Simulation summary

WC run on Ir1 Ni2 in I4/mmm, tetragonal, platinum substitutional on iridium (PtIr), 20% Pt finished: density of states within about 0.4 eV of the Fermi level = 1.734 states/eV per atom
SevenNet-0 (machine-learned potential) run on β1-K2UF6 finished: volume = 16.1 Å³/atom [measured: volume = 15.49 Å³/atom (diffraction)]
r2SCAN+SOC run on Y2Ge in P31m, neutral Ge vacancy (site 1 of 2), 27-atom cell finished: density of states within about 0.4 eV of the Fermi level = 1.153 states/eV per atom
DFT (LDA) run on (100)-oriented Cu3 Se2 Tl1 surface in C2/m, monoclinic, 13.8 Å film (remark: doubtful: the gap is so narrow that the bands may be crossed or inverted) finished: calculated band gap = 0.08 eV
GFN1-xTB (tight binding) run on C6 Si5 Sn1 in Pmm2, orthorhombic, bismuth substitutional on tin (BiSn), 1 in 6 finished: calculated widest gap near the Fermi level = 1.740 eV, calculated gap between filled and empty levels = 0.000 eV
MACE-MPA-0 (machine-learned potential) run on (110)-oriented Co1 P1 S1 surface in Pmn21, orthorhombic, 13.3 Å film finished: surface energy = 0.83 J/m2
DFT (r2SCAN) run on Ga4 In3 O12 Sc1 in C2/m, monoclinic finished: volume = 11.4 Å³/atom
AM05 run on Ag1 Mg1 O6 Se2 in C2/m, monoclinic, bismuth substitutional on selenium (BiSe), 1 in 6 (remark: doubtful: the average over energy may be far from the value at the Fermi level itself, and can even change the other way) finished: density of states within about 0.4 eV of the Fermi level = 0.291 states/eV per atom
hybrid DFT (HSE06) run on (10-10)-oriented Cu4 Mg3 Zr1 surface in R-3m, rhombohedral, 3.8 Å film finished: work function = 3.37 eV
DFT (r2SCAN) run on (010)-oriented Cd1 Cl3 F1 Rb2 surface in Immm, orthorhombic, 12.9 Å film finished: calculated smallest direct gap = 4.101 eV
hybrid DFT (HSE06) run on (010)-oriented Al6 Cu5 Ni1 surface in Cmmm, orthorhombic, 18.5 Å film finished: calculated band gap = 0.00 eV
HSE06+D3(BJ) run on Pt3TaTeSe7 in Pm finished: calculated band gap = 0.00 eV
DFT (PBEsol) run on Al3 Ca3 Sn2 Zn1 in P-62m, hexagonal finished: elastic constant C33 = 91.40 GPa, elastic constant C44 = 46.84 GPa, Poisson's ratio (Hill average) = 0.224, longitudinal speed of sound in a polycrystal = 5.026 km/s, transverse speed of sound in a polycrystal = 2.997 km/s, elastic Debye temperature = 349.1 K
v2-sregTM run on HfRhPdSn in F-43m, (110) surface, 9.2 Å film finished: work function = 4.26 eV
DFT (PBEsol) run on Ruddlesden-Popper Ba2ZrO4 in I4/mmm, tetragonal, silicon substitutional on oxygen (SiO) (next to 1 Zr), 1 in 20 finished: substitution energy = 8.45 eV
MACE-MPA-0 (machine-learned potential) run on Co1 Mo1 Ni2 in Cmcm, orthorhombic finished: volume = 11.8 Å³/atom